WC gives the YAl2Si2 (11-20) surface [P-3m1] (4.2 Å slab) an E_vac − E_F of 3.95 eV. PBE+D4 predicts that the neutral indium vacancy in a sheet of ordered In0.5Ga0.5Te (supercell of 36 atoms) has a calculated largest gap near E_F of 0.345 eV and a calculated energy of the lowest unoccupied state relative to the highest occupied state of 0.000 eV. r2SCAN+SOC gives neutral tantalum on the niobium site in ordered Ta0.5Nb0.5C [R-3m] (supercell of 28 atoms) a N(E) within ~0.4 eV of E_F of 0.319 states/eV per atom. SevenNet-0 (machine-learned potential) predicts that a two-dimensional crystal of ordered Hf0.5Zr0.5STe0.25Se0.75 has an enthalpy of mixing from the two-dimensional end members HfZrS2Se2 and HfZrS2Te2 of the same structure type of -11.40 meV/atom. PET-MAD-S 1.6 (machine-learned potential) gives Al [Fm-3m] an average volume per atom of 15.9 Å3/atom. Experiment gives it a volume of 16.41 Å³/atom (diffraction). PBE+D3(BJ) gives a two-dimensional crystal of NbSnSe2Te2 [P2/m] (number of layers: 1) a N(E) within ~0.2 eV of E_F of 0.364 states/eV per atom. PBE gives the Cr3S4 (001) surface [C2/m] (10.4 Å slab) (remark: not the ground state) a N(E) within ~0.2 eV of E_F of 0.357 states/eV per atom, a spin polarization near E_F of 70.92 % and a largest single-site spin moment (m_max) of 3.569 Bohr magnetons. PBE predicts that the Ni3Cu (100) surface [I4/mmm] (7.1 Å slab) has a mean nearest-neighbour (NN) spacing of 2.449 angstrom, an extent of the slab's atomic coordinates along the surface normal of 5.427 angstrom and a minimum nearest-neighbour distance of 2.431 angstrom. PBE0 gives aluminum-site lead in ordered Al0.5In1.5S3 [R3] (site fraction 1/4) (remark: doubtful) a calculated largest gap near E_F of 0.722 eV. PBEsol gives Tl2Te5 [I4/m] an isotropic shear modulus μ (Hill approximation) of 10.82 GPa, a Young's modulus (Voigt–Reuss–Hill average) of 27.39 GPa, a single-crystal elastic constant C11 of 39.78 GPa, a single-crystal elastic constant C12 of 6.34 GPa, a single-crystal elastic constant C13 of 9.58 GPa and a single-crystal elastic constant C33 of 45.25 GPa. PBEsol predicts that the NbCd3 (111) surface [Pm-3m] (12.2 Å slab) has an E_vac − E_F of 4.16 eV. LDA gives the TiO2-II (001) surface (4.9 Å slab) a γ_surf of 1.35 J/m². When TiO2 (rutile, P42/mnm) is measured, the mean surface energy is 2.2 J/m² (surface enthalpy). PBEsol gives lutetium-site zirconium in LuIn3 [Pm-3m] (site fraction 1/8) a substitutional energy of 0.46 eV. r2SCAN predicts that ordered Ge0.5Si0.5O2 [C2221] has a lattice parameter a of 7.034 angstrom, a unit-cell edge length b of 7.042 angstrom, a c lattice constant of 6.940 angstrom, a crystallographic density D_x of 3.182 g/cm3, a mean nearest-neighbour (NN) spacing of 1.640 angstrom and an average distance from Ge to its 4 nearest neighbors of 1.735 angstrom. LDA predicts that TiSnS2Se2 [C2/m] has a formation energy from the elements of -0.80 eV atom⁻¹. WC predicts that the ordered Mg0.5Zn0.5O (11-20) surface [P3m1] (4.9 Å slab) has an IP of 5.39 eV.